DFT results

Q: What does DFT (LDA) give for PbCdSSe (space group P-6m2) (at 6 GPa)?
A: The mean atomic volume is 26.4 A^3/atom.

Task: estimate the PET-MAD-S 1.6 (machine-learned potential) result for AuCuSn2 (space group No. 164) (under biaxial strain of -2.4% in the (10-10) plane).
Answer: mean atomic volume 20.3 A^3/atom

Q: What does PBE+U give for K6V6NiO14 (space group No. 148)?
A: The mean atomic volume is 13.2 A^3/atom.

Task: estimate the SCAN result for Hf2ZrSiO8 (space group No. 3) (remark: doubtful).
Answer: harmonic mean of the directional hole effective masses 3.062 m0

Q: What does rev-vdW-DF2 give for h-BN (uniaxially strained by +2% along [11-20]) (remark: without LO-TO splitting)?
A: The highest-frequency Γ mode without LO–TO splitting is 1320 cm⁻¹.
In experiments on unstrained BN (hexagonal, AA' stacking, P63/mmc), the highest zone-centre phonon is 1366 cm⁻¹ (Raman spectroscopy).

Task: estimate the PW91 result for an ultrathin sheet of ZrVSe2Te2 (+2.4% equibiaxial in-plane strain).
Answer: density of electronic states g(E) within roughly 0.2 eV on either side of the Fermi level 0.599 states/eV per atom, spin polarization ratio near the Fermi energy 74.67 % and largest local magnetic moment (spin contribution) 1.316 μB

Task: estimate the LDA+SOC result for an ultrathin sheet of TiReS2Se2.
Answer: density of electronic states g(E) within roughly 0.2 eV on either side of the Fermi level 0.351 states/eV per atom

Task: estimate the DFT-PBE result for NaBiZr2O6 (space group No. 99) (remark: doubtful).
Answer: harmonic mean of the directional hole effective masses 1.927 m0

Task: estimate the DFT-PBEsol result for siderite (FeCO3).
Answer: net spin moment 0.80 μ_B/atom

Q: What does GFN1-xTB (tight binding) give for ordered W0.5Mo0.5SSe (space group No. 156) (uniaxial strain ∥ [11-20]: +2%, transverse dimensions constant)?
A: The electron effective mass m* is 0.92 m0.

Task: estimate the PET-OMat-S (machine-learned potential) result for TaRhCo2 (space group P4/mmm).
Answer: E_f -0.34 eV per atom

Q: What does PET-OMAD-S (machine-learned potential) give for VMo2TaC4 (space group No. 160) (under biaxial strain of -4.5% in the (10-10) plane)?
A: The mean atomic volume is 9.5 A^3/atom.

Q: What does MACE-MPA-0+D3(BJ) (machine-learned potential) give for ScGaAl2O6 (space group No. 146)?
A: The C44 is 97.83 GPa, the Voigt-Reuss-Hill Poisson ratio ν_VRH is 0.287, the polycrystalline P-wave velocity is 8.708 km/s, the polycrystalline shear wave velocity is 4.761 km/s and the Debye temperature ΘD from the average sound velocity is 743.2 K.

Q: What does DFT-PBEsol give for Ba2ScTaO6 (space group No. 25) (uniaxially strained by -1.5% along [100])?
A: The mean atomic volume is 13.7 A^3/atom.

Task: estimate the PBE+D3(BJ) result for KO3Br (space group R3m).
Answer: mean clamped-ion dielectric constant 3.005, mean long-wavelength refractive index 1.733 and birefringence (ne − no) -0.143
In the lab, it shows a refractive index of 1.678 (trigonal, at 589 nm, in the basal plane).

Task: estimate the DFT-PBEsol result for ZrS2 (space group No. 14).
Answer: density 4.329 g/cc, mean nearest-neighbour distance 2.521 Å, length of lattice vector a 6.042 Å, cell parameter along the b axis 6.346 Å, unit-cell edge length c 6.299 Å and interaxial angle β in the conventional cell 99.28 °
As measured, ZrS2 (phase not stated) has a density of 3.87 g/cm³ (hexagonal).

Task: estimate the MACE-MPA-0 (machine-learned potential) result for TiGeO4 (space group No. 65).
Answer: lowest ω_opt(Γ) (< 0 if imaginary) 107.6 cm⁻¹

Task: estimate the PET-OMat-S (machine-learned potential) result for SrCaCr2O5 (space group No. 47) (remark: not the ground state; without LO-TO splitting).
Answer: highest-frequency Γ mode without LO–TO splitting 848 cm⁻¹

Task: estimate the DFT (LDA) result for zinc-blende InN.
Answer: incompressibility 137 GPa
Measurements on InN (wurtzite, P63mc) find a bulk modulus of 125 GPa (X-ray diffraction).

Task: estimate the DFT (LDA) result for MgAl2SnO6 (space group No. 155) (under an applied pressure of 8 GPa).
Answer: electron effective mass m* 0.35 m0

Task: estimate the DFT-PBEsol result for Y2O3 (space group No. 167) (under an applied pressure of 2 GPa).
Answer: mean atomic volume 14.1 A^3/atom
In the lab, Y2O3 (Ia-3) at ambient pressure shows a volume of 14.89 Å³/atom (diffraction).

Q: What does PET-MAD-S 1.6 (machine-learned potential) give for ordered AlP0.5As0.5 (space group No. 216)?
A: The arithmetic mean of the Voigt and Reuss shear moduli is 43.35 GPa, the isotropic Young's modulus in the Voigt–Reuss–Hill (VRH) scheme is 108.5 GPa, the maximum zone-centre phonon frequency ω_max of the modelled cell is 409.5 cm⁻¹ and the relative energy E_rel (reference: R3m ordering) is 0.164 meV per atom.

Q: What does DFT-PBEsol give for HfZrNbN3 (space group No. 107) (under biaxial strain of +1.6% in the (001) plane, other dimensions fixed)?
A: The mean nearest-neighbour distance is 2.210 Å, the d_min(N–first shell) is 2.147 Å and the d_max from N to its first coordination shell is 2.339 Å.

Q: What does DFT-PBEsol give for half-Heusler HfCoBi (remark: without LO-TO splitting)?
A: The highest-frequency Γ mode without LO–TO splitting is 224 cm⁻¹.